Computed values

formula & space group & system & theory & volume [Å³ per atom] & measured \\
\hline
monoclinic Sr₂Mo₂CP₂ & C2/m, monoclinic & - & r2SCAN & 20.1 & - \\
rhombohedral Ta₇Co₆ intermetallic & R-3m, rhombohedral & - & PBEsol & 13.9 & - \\
bcc vanadium metal & - & +2% isotropic strain within the (111) plane & TM & 13.4 & unstrained V (Im-3m): volume = 13.83 Å³/atom (298 K, diffraction) \\
orthorhombic HfBi₂ intermetallic & Pnma, orthorhombic & - & r2SCAN & 26.5 & - \\
rutile vanadium(IV) oxide & P4₂/mnm, tetragonal & ε_[110] = +1.5%, uniaxial & MACE-MPA-0 (machine-learned potential) & 10.4 & unstrained VO2 (P42/mnm): volume = 9.77 Å³/atom (diffraction) \\
tetragonal ScAgCu₂F₈ (scandium silver copper fluoride) & I-4, tetragonal & - & MACE-MPA-0 (machine-learned potential) & 12.9 & - \\
monoclinic C₇H₁₂Cl₆N₆O₆ & C2, monoclinic & at 3 gigapascals & vdW-DF-cx & 10.2 & C7H12Cl6N6O6 (C2) at ambient pressure: volume = 12.30 Å³/atom (295 K, diffraction) \\
monoclinic Ga₅NPAs₃ & Cm, monoclinic & at 8 gigapascals & GFN1-xTB (tight binding) & 19.0 & - \\
monoclinic Ag₂InGa₄ intermetallic & C2/m, monoclinic & - & PBEsol & 19.0 & - \\
AlIn2Se3 & P1 & +3.6% uniaxial strain along [010] & rev-vdW-DF2 & 28.6 & - \\
tetragonal Na₂ZnSiS₄ & I-4, tetragonal & at 2 gigapascals & HSE06 & 21.1 & - \\
rhombohedral sodium lanthanum titanate (NaLaTi₂O₆) & R3, rhombohedral & - & PBEsol & 11.4 & - \\
SnSi4Ge4C & Cm & +1.5% biaxial strain in the (100) plane & GFN1-xTB (tight binding) & 21.1 & - \\
tetragonal tantalum(IV) selenide (TaSe₂) & P4₂/mnm, tetragonal & - & r2SCAN & 23.2 & TaSe2 (P63/mmc): volume = 21.58 Å³/atom (diffraction) \\
orthorhombic Zn₂Cd₂S₂SeTe & Ama2, orthorhombic & - & r2SCAN & 25.4 & - \\
NaAg2AlCl6 & Fm-3m & - & HSE06 & 23.9 & - \\